[HSE12] ordered Mg0.5Zn0.5S (space group R3m, rhombohedral): theoretical smallest direct gap = 4.004 eV
[r2SCAN meta-GGA] Ba2MgB2S6 (space group C2/m, monoclinic): mean electronic relative permittivity = 4.685, long-wavelength refractive index (mean over directions) = 2.164
[DFT (PBEsol)] Al3N2P (space group Imm2, orthorhombic): elastic Debye temperature = 724.4 K
[HSE06 hybrid DFT] SnVAsO6 (space group P312, trigonal) (remark: not the ground state): elastic constant C44 = 129.7 GPa, largest spin moment on one atom = 1.612 μB, Poisson's ratio (Hill average) = 0.284, longitudinal speed of sound in a polycrystal = 7.844 km/s, transverse speed of sound in a polycrystal = 4.308 km/s, elastic Debye temperature = 657.4 K
[DFT (PBEsol)] TiRhCu (space group C2/c, monoclinic): elastic Debye temperature = 323.9 K
[PET-MAD-S 1.6 (machine-learned potential)] KAg2AlF6 (space group Fm-3m, cubic): formation energy = -2.5 eV/atom
[HSE06 hybrid DFT] LiHBrI (space group Pm, monoclinic): theoretical band gap = 4.4 eV
[SevenNet-0 (machine-learned potential)] CsSr2O6I (space group R3, rhombohedral): bulk modulus = 58 GPa
[r2SCAN meta-GGA] NiMgGa (space group Amm2, orthorhombic): density of states within about 0.2 eV of the Fermi level = 0.448 states/eV per atom
[HSE06 hybrid DFT] BaSnN2 (space group I-42d) (remark: without LO-TO splitting): highest zone-center phonon frequency = 702 cm-1
[HISS] Si5C3Ge2 (space group I-4m2), -1.6% biaxial strain in the (001) plane: theoretical band gap = 0.0 eV
[r²SCAN+D3(BJ)-ATM] MgIn2ZrN4 (space group I-42m, tetragonal): static dielectric constant = 11
[r2SCAN meta-GGA] Y2Ag2Te3Se (space group Cm) (remark: doubtful): static dielectric constant = 18
[PET-MAD-S 1.6 (machine-learned potential)] B20 NiSi (space group P213, cubic), -2.4% strain applied along the [001] axis (remark: without LO-TO splitting): highest zone-center phonon frequency = 388 cm-1; vs experimental value: NiSi (Pnma): highest zone-centre phonon 398 cm⁻¹ (film, Raman scattering at room temperature)
[r2SCAN meta-GGA] ordered Sn0.125Ge0.75Si0.125 (space group I-4, tetragonal), (001) plane strained biaxially by +1%: volume = 24 Å³/atom
[BLYP] ordered Ga0.25Al0.75 (space group C2/m, monoclinic): formation energy = 0.0 eV/atom